## ordered Si$_{0.5}$Sn$_{0.5}$ [Imm2], at 1 gigapascals
HSE06 hybrid DFT results
computed band gap: 0.4 eV

## Ca2AgO6I [R3], +3% uniaxial strain along [1-100]
DFT (PBEsol) results
lowest optical phonon at the zone centre (negative if imaginary): 57.15 cm⁻¹
mean electronic relative permittivity: 3.976
long-wavelength refractive index (mean over directions): 1.994

## AlZnTi$_{2}$ [P4/mmm]
DFT (PBEsol) results
volume: 15 Å³/atom

## alpha-NaFeO2-type HfSrN$_{2}$
PET-OMAD-S (machine-learned potential) results
bulk modulus: 163 GPa

## WBaAs$_{3}$ [C2/m]
r2SCAN meta-GGA results
shortest distance from As to its first shell of neighbours: 2.384 Å
longest distance from As to its first shell of neighbours: 2.580 Å

## Al$_{6}$PAs$_{2}$Sb$_{3}$ [P3m1]
DFT (PBEsol) results
elastic constant C13: 33.92 GPa
elastic constant C33: 124.3 GPa
elastic constant C44: 29.37 GPa
Poisson's ratio (Hill average): 0.271
Vickers hardness (empirical estimate): 5.085 GPa
longitudinal speed of sound in a polycrystal: 5.281 km/s

## SnBa$_{2}$I$_{6}$ [C2/m]
optB86b-vdW results
computed band gap: 2.2 eV

## TiMo$_{2}$Si$_{3}$ [Amm2]
HSE06 hybrid DFT results
computed band gap: 0.0 eV

## corundum-type gallium(III) oxide, uniaxial [1$\bar{1}$00] strain of +4.5%
r2SCAN+D4 results
mean electronic relative permittivity: 4.082
long-wavelength refractive index (mean over directions): 2.020
measured: Ga2O3 (R-3c): refractive index 2.01 (film, 269 nm, at 633 nm, spectroscopic ellipsometry); unstrained Ga2O3 (α, corundum, R-3c): electronic permittivity 3.69

## cubic boron nitride, +1.6% isotropic strain within the (110) plane
HSE06 hybrid DFT results
computed band gap: 5.8 eV
measured: unstrained BN (cubic (zincblende), F-43m): band gap 6.0 eV (indirect)

## CuPN2 [I-42d]
PET-OMat-S (machine-learned potential) results
mean lattice thermal conductivity at 300 K: 10.20 W/(m K)
lattice thermal conductivity across the c axis at 300 K: 8.652 W/(m K)
lattice thermal conductivity along the c axis at 300 K: 13.30 W/(m K)
mean lattice thermal conductivity at 300 K with a single isotope of each element: 10.23 W/(m K)

## Ga$_{3}$InP$_{2}$Sb$_{2}$ [C2]
DFT-LDA results
hole mass (harmonic mean over directions): 0.087 m_e
energy of mixing from In2PSb and Ga2PSb in the I-42d structure: 9.907 meV/atom